First-principles data

| Formula | Symmetry | Functional | Result | lab value |
|---|---|---|---|---|
| monoclinic Cd(XeF2)(BF4)2 | No. 14 | r2SCAN+rVV10 | E_above_hull 3 meV per atom; crystal binding energy relative to isolated atoms 4.11 eV/atom; D_calc 3.97 g/cm³; heat of formation with spin-orbit effects included -2.483 eV/atom | - |
| monoclinic Sc5HfN6 | No. 12 | r2SCAN meta-GGA | EFG V_zz (Hf) -0.49 ×10²¹ V/m²; Hf quadrupolar asymmetry parameter η_Q 0.22; magnitude of the Hf quadrupole coupling constant 40.0 MHz; maximum hafnium nuclear quadrupole resonance (NQR) frequency 8.52 MHz | - |
| Na2AgPaS4 | P2/m | HSE06 hybrid DFT | calculated minimum direct band gap 1.75 eV; calculated band gap including spin-orbit coupling 1.60 eV; calculated SOC-corrected minimum direct gap 1.60 eV | - |
| trigonal Fr3La(AsO4)2 | No. 164 | r2SCAN shifted to the HSE06 gap | threshold energy for direct absorption of 1 per micrometer 6.41 eV; calculated energy difference ΔE (absorption onset minus band gap) 0.91 eV; threshold energy for direct absorption of 10 per micrometer 6.69 eV; α_dir(589 nm) 0.00 per μm; photovoltaic efficiency limit of a 0.5 μm film from direct optical transitions 0.0 % | - |
| orthorhombic LaRh2P | No. 63 | r2SCAN meta-GGA | lightness in the CIE L*a*b* color space 74; CIE 1976 a* coordinate 2; yellowness (b*) -1; CIELAB chroma C* 2 | - |
| orthorhombic Sc3Zn9Al2 | No. 71 | r2SCAN meta-GGA | EFG V_zz (Al) -1.81 ×10²¹ V/m²; Al quadrupolar asymmetry parameter η_Q 0.04; magnitude of the Al quadrupole coupling constant 6.41 MHz; maximum aluminum nuclear quadrupole resonance (NQR) frequency 1.92 MHz | - |
| rhombohedral Bi2MnPdO6 | No. 146 | r2SCAN+U | Bi 6s orbital occupancy per atom 1.8; Bi 6s-band center vs. VBM (occupied states) -9.34 eV; Bi 6p orbital occupancy per atom 1.3; Bi 6p-band center vs. VBM (occupied states) -4.39 eV; Mn 3d orbital occupancy per atom 5.1; Mn 3d-band center vs. VBM (occupied states) -3.04 eV | - |
| trigonal Cu2SnP2 | No. 164 | r2SCAN meta-GGA | second-order elastic constant C11 125 GPa; second-order elastic constant C12 86.3 GPa; second-order elastic constant C13 57.3 GPa; second-order elastic constant C33 171 GPa; second-order elastic constant C44 55.6 GPa; second-order elastic constant C14 5.1 GPa | - |
| orthorhombic LaScGa3 | No. 63 | r2SCAN meta-GGA | mean La Bader volume 23.2 Å^3; mean Sc Bader volume 13.7 Å^3; mean Ga Bader volume 25.1 Å^3 | - |
| monoclinic SrNiF4 | No. 14 | r2SCAN+U | net magnetic moment μ 0.00 μ_B/atom | - |
| La2RhAg | R3m | r2SCAN meta-GGA | formation enthalpy -0.50 eV/atom | - |
| monoclinic MgCo2Cl6 | No. 12 | r2SCAN+U+rVV10 | effective electron mass in the b direction 12 m_0 | - |
| K2NiF4-type Sr2SnO4 | No. 139 | HSE06 hybrid DFT | calculated band gap E_g 4.51 eV | Sr2SnO4 (Cmce): optical gap = 4.6 eV (roughly, at an unstated temperature, by optical absorption) |
| cubic Rh2CrGe | No. 225 | r2SCAN meta-GGA | optical dielectric constant (real part, 633 nm) 12; imaginary dielectric function ε_2(633 nm) 18 | - |
| monoclinic Ta2W2O11 | No. 5 | HSE06 hybrid DFT | calculated minimum direct band gap 3.65 eV; calculated band gap including spin-orbit coupling 3.43 eV; calculated SOC-corrected minimum direct gap 3.59 eV | - |
| rhombohedral Ca3MnNi8 | No. 160 | r2SCAN meta-GGA | μ_Mn 4.20 μ_B | - |
| Mg2Mn3O8 | R3m | r2SCAN+U shifted to the HSE06 gap | long-wavelength refractive index 2.20; ε_inf 4.84; 589 nm refractive index 2.31; birefringence Δn at long wavelengths 0.194; Δn at 589 nm 0.226; V_d 15 | - |
| tetragonal BaFeRuAs2 | No. 119 | r2SCAN meta-GGA | K_0 75 GPa | - |
| tetragonal Cs2Hg2GeBr4 | No. 139 | HSE06 hybrid DFT | calculated band gap E_g 0.24 eV | - |
| orthorhombic Rb4P3 | No. 63 | HSE06 hybrid DFT | calculated band gap E_g 0.79 eV | - |
| orthorhombic Ba2Te2Se5 | No. 74 | r2SCAN+rVV10 | calculated band gap including spin-orbit coupling 0.00 eV | - |
| spinel MgRh2O4 | - | r2SCAN meta-GGA | V/N 11.2 A^3/atom | volume = 11.08 Å³/atom (diffraction) |
| monoclinic Fe6OF11 | No. 8 | r2SCAN+U | V/N 12.0 A^3/atom | - |
| monoclinic Rb2Na2P2Se6 | No. 12 | r2SCAN+rVV10 shifted to the HSE06 gap | refractive index at 589 nm normal to the ab plane 2.08; refractive index n_a at 589 nm 2.26; index of refraction for b-polarized light (589 nm) 2.28 | - |